{"formula": "cadmium selenide (CdSe)", "sg": "Fm-3m", "case": "+1.2% equibiaxial strain in (110)", "measured": "unstrained CdSe (P63mc): volume = 28.05 Å³/atom (diffraction)", "xc": "PET-MAD-S 1.6 (machine-learned potential)", "volume per atom [Å^3/atom]": 23.2}